According to r²SCAN, Al2 Ge1 N4 Zn1 (space group #31) has an E_f of -0.98 eV/atom.
According to r²SCAN, Hf2 N4 Zr1 (space group #63) has a maximum directional lattice thermal conductivity at 300 K from the Boltzmann transport equation with r2SCAN of 19.88 W/m-K and a r2SCAN gain in phonon thermal conductivity at 300 K with all elements monoisotopic of 1.2 %.
According to r2SCAN+U, Fe3 O8 Pa1 (space group #65) (remark: the magnetic order is undecided) has a largest atom-resolved magnetic moment of 3.91 μ_B, a μ_0M_s of 0.25 T and a lowest energy among non-FM spin configurations, referenced to FM of -84 meV per magnetic atom.
According to r²SCAN, Ca1 F4 Mg1 (space group #14) has a low-frequency dielectric constant of 7.4.
According to GGA-PBEsol, Ta6Fe16Si7 (space group Fm-3m) has a bulk modulus of 275 GPa.
At the r²SCAN level, Mn1 Nb1(211) (space group #221) (no spin) shows a work function Φ of 3.66 eV.
At the r2SCAN+U level, CrP3O9 (space group Cc) shows a cell volume per atom of 12.2 Å^3/atom. As measured, it has a volume of 11.93 Å³/atom (diffraction).
At the PBEsol, with the gap widened to HSE06's level, NaAsS2 (space group P21/c) shows a high-frequency dielectric constant with the band gap corrected to the HSE06 value of 5.6 and a static dielectric constant ε0 with a scissor correction to the HSE06 gap of 9.2.
At the r2SCAN+rVV10 level, strontium feldspar (SrAl2Si2O8) shows a magnetic moment of 0.00 μB/atom.
According to r2SCAN+rVV10, Rb3Au3As2 (space group R-3m) has an E_f of -0.55 eV/atom.
According to r²SCAN, TaNi5Zn2 (space group P4/mmm) has a bulk modulus of 198 GPa.
At the r2SCAN, from the elastic constants level, Ca3AlN3 (space group P21/c) shows a vL (polycrystal) of 7.50 km s⁻¹, a polycrystalline shear wave velocity vs of 4.16 km s⁻¹ and a Debye temperature (TD) derived from the elastic tensor of 562 K.
At the r²SCAN level, Be1 Ni4 Zn3(103) (space group #123) (no spin) shows a work function Φ of 4.74 eV.
According to Boltzmann equation in PBEsol, Mg30ZnSnO32 (space group P4/mmm) (temperature: 300) has a directionally averaged lattice thermal conductivity κl at 300 K from the phonon BTE with PBEsol force constants of 10.83 W/m-K, a lattice thermal conductivity along the least conductive direction at 300 K (BTE, PBEsol) of 10.51 W/m-K, a max/min anisotropy ratio of κ_lat at 300 K from Boltzmann transport calculations using the PBEsol functional of 1.09 and a PBEsol-BTE average phonon linewidth normalized by frequency at 300 K of 1.39 %.
According to r2SCAN+rVV10, S1 Se1 Zr1 (space group #156) has a lattice thermal conductivity along the most conductive direction at 300 K (dispersion-corrected r2SCAN) of 12.6 W/m-K.
According to Boltzmann equation in r2SCAN, with S's mass set to 127.6, Be2 S1 Te1 (space group #122) (temperature: 300, grain: 20, mass of: S, mass: 127.6) has a coherence fraction κC/(κP + κC) at 300 K from r2SCAN BTE calculations with one element's mass modified of 0.96 %, a four-phonon contribution to the total scattering rate of heat-carrying phonons at 300 K with one element's mass modified (BTE, r2SCAN) of 5.4 %, a phonon mean free path at 50% cumulative lattice thermal conductivity at 300 K (BTE, r2SCAN, one element's mass changed) of 133.6 nm, a BTE-calculated LTC along the a axis at 300 K using r2SCAN with one element assigned a different mass of 52.49 W/m-K, a b-axis lattice thermal conductivity at 300 K (BTE, r2SCAN) with the atomic mass of one element changed of 52.49 W/m-K and a lattice thermal conductivity along the c axis at 300 K (BTE, r2SCAN, one element's mass modified) of 50.83 W/m-K.